Computed values

GGA-PBEsol run on tungsten semicarbide (Pbcn) finished: lattice constant a = 4.720 Å, lattice constant b = 6.042 Å, lattice constant c = 5.190 Å, density = 17.04 g/cm³, mean distance to the nearest neighbour = 2.101 Å, shortest distance between two atoms = 2.101 Å [measured: a = 4.719, b = 6.017, c = 5.181 Å (single crystal, single-crystal X-ray diffraction, on the paper's own axes); W2C (hexagonal): density 17.34 g/cm³ (theoretical density)]
r²SCAN run on AlGaInSb3 (P3m1) finished: lattice constant a = 4.448 Å, lattice constant c = 10.91 Å
GGA-PBEsol run on CuPt-ordered AlInP2 (R3m), Zn_Al, 1/7 substitution finished: lattice constant a = 3.990 Å, lattice constant c = 19.75 Å, mean distance from the doped site to its 4 nearest neighbours = 2.387 Å, change in volume per atom = -0.488 %
GGA-PBE run on GeRu2Si (P21), Rh_Ru (next to 3 Ge, 6 Ru and 4 Si), 1/16 substitution finished: lattice constant a = 4.805 Å, lattice constant b = 4.818 Å, lattice constant c = 4.830 Å, mean distance from the doped site to its 13 nearest neighbours = 2.759 Å, change in volume per atom = 0.098 %
GGA-PBEsol run on CdMgO3Zn (P1), Cl_O (next to 1 Cd and 3 Mg), 1/12 substitution finished: lattice constant a = 3.416 Å, lattice constant b = 5.488 Å, lattice constant c = 9.145 Å, mean distance from the doped site to its 4 nearest neighbours = 2.500 Å, change in volume per atom = 5.993 %
r²SCAN run on MoSi4W (P21/m), Bi_Si (next to 3 Mo, 5 Si and 2 W), 12.5% Bi doping finished: lattice constant a = 4.655 Å, lattice constant b = 4.615 Å, lattice constant c = 8.189 Å, mean distance from the doped site to its 10 nearest neighbours = 2.813 Å, change in volume per atom = 9.345 %
GGA-PBE run on S3Sn2Te (Imm2) finished: lattice constant a = 7.386 Å, lattice constant b = 8.019 Å, lattice constant c = 10.96 Å, density = 4.719 g/cm³, mean distance to the nearest neighbour = 2.659 Å, shortest distance between two atoms = 2.591 Å
PBE+D3(BJ) run on Hf2ZrS5Se (P3m1), As substituting for S (site 4 of 5), 1 in 20 finished: lattice constant a = 3.621 Å, lattice constant c = 17.43 Å, mean distance from the doped site to its 3 nearest neighbours = 2.648 Å, change in volume per atom = -0.283 %
GGA-PBEsol run on AlGaP2 (R3m), Te_P (next to 1 Al and 3 Ga), 1/14 substitution finished: lattice constant a = 3.879 Å, lattice constant c = 19.13 Å, mean distance from the doped site to its 4 nearest neighbours = 2.660 Å, change in volume per atom = 2.339 %
GGA-PBEsol run on Sn3Ge3SeS2Te3 (Cm) finished: lattice constant a = 7.159 Å, lattice constant b = 12.41 Å, lattice constant c = 7.307 Å, density = 5.958 g/cm³, mean distance to the nearest neighbour = 2.795 Å, β of the conventional cell = 109.1 °
GGA-PBEsol run on NiPd2PtSi4 (Pm) finished: lattice constant a = 5.454 Å, lattice constant b = 3.473 Å, lattice constant c = 5.906 Å, β of the conventional cell = 90.25 °
GGA-PBE run on EuZn2Ge2 (P4/nmm) finished: lattice constant a = 4.346 Å, lattice constant c = 10.61 Å [measured: a = 4.309, c = 10.793 Å (single crystal, single-crystal X-ray diffraction)]
r²SCAN run on AlInS3 (R3c) finished: lattice constant a = 6.320 Å, lattice constant c = 16.90 Å
GGA-PBEsol run on Si8Ti3V (C222), Ta_Ti (site 2 of 2), 1/6 substitution finished: lattice constant a = 8.130 Å, lattice constant b = 8.473 Å, lattice constant c = 4.725 Å, mean distance from the doped site to its 10 nearest neighbours = 2.682 Å, change in volume per atom = 0.490 %
GGA-PBE run on GaInPSb (P3m1) finished: lattice constant a = 4.273 Å, lattice constant c = 7.169 Å, density = 4.941 g/cm³, mean distance to the nearest neighbour = 2.594 Å, shortest distance between two atoms = 2.551 Å
PBE+D3(BJ) run on hafnium trisulfide (P21/m), I_S (site 1 of 3), doped with 16.7% iodine and biaxially strained by +1.5% in the (001) plane finished: lattice constant a = 5.122 Å, lattice constant b = 3.626 Å, lattice constant c = 9.054 Å, mean distance from the doped site to its nearest neighbour = 2.565 Å, change in volume per atom = 2.317 %
GGA-PBE run on wurtzite aluminium phosphide finished: lattice constant a = 3.888 Å, lattice constant c = 6.382 Å, density = 2.304 g/cm³, mean distance to the nearest neighbour = 2.382 Å, mean distance from P to its 4 nearest neighbours = 2.385 Å [measured: AlP (zincblende, F-43m): density 2.401 g/cm³]
GGA-PBEsol run on tantalum dioxyfluoride (P42/mmc) finished: lattice constant a = 3.944 Å, lattice constant c = 7.717 Å, density = 6.418 g/cm³, mean distance to the nearest neighbour = 1.951 Å, mean distance from Ta to its 6 nearest neighbours = 1.958 Å
LDA run on pyrite palladium diselenide finished: lattice constant a = 6.099 Å, density = 7.740 g/cm³, mean distance to the nearest neighbour = 2.495 Å, shortest distance between two atoms = 2.469 Å [measured: PdSe2 (distorted pyrite-type orthorhombic, Pbca): density 6.77 g/cm³]
GGA-PBE run on elemental silver, (001) film, film thickness ~10 Å finished: lattice constant a = 2.932 Å, mean distance to the nearest neighbour = 2.909 Å, height between the outermost atoms = 8.226 Å
GGA-PBEsol run on Bi2Pb2Te5 (Cm) finished: lattice constant a = 14.07 Å, lattice constant b = 6.328 Å, lattice constant c = 9.917 Å
r²SCAN run on HfN5Ti2Zr2 (Cm), C_N (next to 1 Hf, 1 Ti and 4 Zr), 1/15 substitution finished: lattice constant a = 10.46 Å, lattice constant b = 3.160 Å, lattice constant c = 7.736 Å, mean distance from the doped site to its 6 nearest neighbours = 2.243 Å, change in volume per atom = 0.492 %
GGA-PBE run on β-NOTa, Nb_Ta, 1/8 substitution finished: lattice constant a = 5.005 Å, lattice constant b = 5.064 Å, lattice constant c = 5.221 Å, mean distance from the doped site to its 7 nearest neighbours = 2.108 Å, change in volume per atom = -0.021 %
GGA-PBEsol run on rutile-type cobalt fluoride finished: lattice constant a = 4.621 Å, lattice constant c = 3.197 Å [measured: a = 4.695, c = 3.18 Å (rutile)]